Calculated properties

crystal, space group, functional, cell volume per atom [Å^3/atom], measured
Mn₂Ru₃Pt₂Ni₃, #123, PET-OMat-S (machine-learned potential), 13.3, -
Li₂ZnSi, #216, DFT (PBEsol), 13.3, Li2ZnSi (P-3m1): volume 16.06 Å³/atom (diffraction)
Cd₆TiO₈, #225, hybrid DFT (HSE06), 13.5, -
Ta5Ni, P4/mmm, DFT (r2SCAN), 16.8, -